Calculated properties

r2SCAN+D3(BJ) gives HfSn4S4Se6 [P3m1, No. 156] (-1% equibiaxial strain in (0001)) an onset of strong absorption (10 per μm) of 2.198 eV, a reflectance at 589 nm of 32.06 %, a refractive index at 589 nm of 3.570, an extinction coefficient at 589 nm of 0.365, a refractive index at 193 nm of 2.248 and an extinction coefficient at 193 nm of 2.578.
PBEsol gives Pt5PbP [P4/mmm, No. 123] (+1.2% equibiaxial strain in (110)) a calculated band gap of 0.00 eV.
rVV10 gives laitakarite (Bi4Se3) [R-3m, No. 166] (uniaxial [0001] strain of +1.2%) a volume of 32.1 Å³/atom. As measured, unstrained Bi4Se3 (R-3m) has a volume of 30.08 Å³/atom (diffraction).
HSE06 gives SnPtS2Te2 [Imm2, No. 44] (remark: doubtful) a calculated smallest direct gap of 0.272 eV.